Simulation summary

1. cinnabar-type mercury telluride, +2% biaxial strain in the (0001) plane: HSE06@PBE calculated band gap 1.3 eV [measured: unstrained HgTe (F-43m): band gap = 0 eV (a semimetal, at an unstated temperature)]
2. CuF2, sheet, +1.2% biaxial strain in its plane: HSEsol calculated band gap 4.7 eV
3. Al<sub>2</sub>Ga<sub>3</sub>ScN<sub>6</sub> in P3m1: HSE03 calculated band gap 3.5 eV
4. SnSi<sub>4</sub>Ge<sub>5</sub> in I-4m2, +3% biaxial strain in the (001) plane: HSE06 hybrid DFT calculated band gap 0.5 eV
5. orthorhombic-I hafnium oxide in Pbca: HSE06@PBE calculated band gap 5.9 eV [measured: HfO2 (monoclinic, P21/c): band gap = 5.7 eV]
6. NiCoSi<sub>4</sub> in C2/m, +3% biaxial strain in the (001) plane, other dimensions held: DFT-LDA calculated band gap 0.0 eV
7. BiGaAu<sub>2</sub>Gd<sub>2</sub> in P-6m2: r2SCAN meta-GGA calculated band gap 0.0 eV
8. AlGa<sub>2</sub>PAs<sub>2</sub> in P3m1, +1.5% biaxial strain in the (11-20) plane: DFT (PBEsol) calculated band gap 0.8 eV
9. PbSiP<sub>2</sub> in R3m: vdW-DF-C09 calculated band gap 0.0 eV
10. Bi<sub>3</sub>As<sub>5</sub> in R3m, at 1 GPa: rev-vdW-DF2 calculated band gap 0.0 eV
11. Pb<sub>2</sub>Cs<sub>2</sub>I<sub>3</sub>Br<sub>3</sub> in Pmm2: DFT-LDA calculated band gap 1.3 eV [measured: Pb2Cs2I3Br3 (alloy, Pnma): band gap = 2.17 eV (film, 295 K, optical absorption)]
12. GaIn<sub>3</sub>Sb<sub>4</sub> in R3m, +0.75% uniaxial strain along [0001]: optB88-vdW calculated band gap 0.0 eV
13. ZnCd<sub>2</sub>MgO<sub>4</sub> in Pm: HSE06@PBE calculated band gap 2.0 eV
14. CoNiAl2 in P21, at 9 GPa: optB88-vdW calculated band gap 0.0 eV
15. BiSbSTe<sub>2</sub> in Pm, +1.5% biaxial strain in the (001) plane: B3LYP calculated band gap 0.9 eV
16. GeSi<sub>5</sub> in P3m1, at 1 GPa: GLLB-SC calculated band gap 1.0 eV
17. SrBiSbO6 in P312, at 20 GPa: PBE+D3 calculated band gap 1.7 eV
18. NbGeSb in P4/nmm: DFT (PBEsol) calculated band gap 0.0 eV
19. HgZnS<sub>2</sub> in P-4m2, +1.5% uniaxial strain along [100], other dimensions held: DFT (PBE) calculated band gap 0.5 eV
20. Heusler SnFe<sub>2</sub>Ti in Fm-3m, -2.4% biaxial strain in the (001) plane: AM05 calculated band gap 0.0 eV
21. CrMo<sub>3</sub>S<sub>4</sub>Se<sub>4</sub> in P3m1, +1.6% uniaxial strain along [11-20]: GFN1-xTB (tight binding) (remark: doubtful: it relaxed to a cell whose proportions differ from the given one's by over 8%) calculated band gap 0.0 eV
22. InSbSeTe2, sheet, +3% biaxial strain in its plane: HSE06@PBE calculated band gap 0.9 eV
23. Ca4GeN4 in P21/c, -3% biaxial strain in the (010) plane: HSE06 hybrid DFT calculated band gap 2.5 eV
24. Ge<sub>2</sub>VSbTe<sub>5</sub> in P3m1, -1.5% biaxial strain in the (0001) plane: HSE06 hybrid DFT (remark: doubtful: the run may have ended in a false, metastable or unconverged electronic or spin state) calculated band gap 0.0 eV
25. NiAs-type TiAs in P63/mmc, +0.8% biaxial strain in the (0001) plane: DFT (PBE) calculated band gap 0.0 eV
26. Hf<sub>2</sub>MgO<sub>5</sub> in Cmcm, -0.8% uniaxial strain along [010]: DFT (PBEsol) calculated band gap 4.9 eV
27. Ge<sub>2</sub>SiN<sub>4</sub> in Cc, -1.5% biaxial strain in the (001) plane: B3LYP calculated band gap 4.6 eV
28. Sc<sub>2</sub>BiLaO<sub>6</sub> in P4/mmm: HSE03 calculated band gap 2.6 eV
29. GeSi<sub>3</sub>O<sub>8</sub> in Cmmm, +1% biaxial strain in the (001) plane, other dimensions held: HSE06@PBE calculated band gap 5.7 eV
30. Mo<sub>7</sub>NbN<sub>8</sub> in P3m1, -3% uniaxial strain along [0001], other dimensions held: DFT (PBE) calculated band gap 0.0 eV
31. SnCsI<sub>2</sub>Br in P4/mmm, Pmmm order: r2SCAN meta-GGA calculated band gap 0.2 eV [measured: SnCsI2Br (phase not stated): optical gap = 1.37 eV (Tauc plot)]
32. MoTiNa<sub>2</sub>O<sub>6</sub> in R3: GW (G0W0 from PBE) calculated band gap 3.3 eV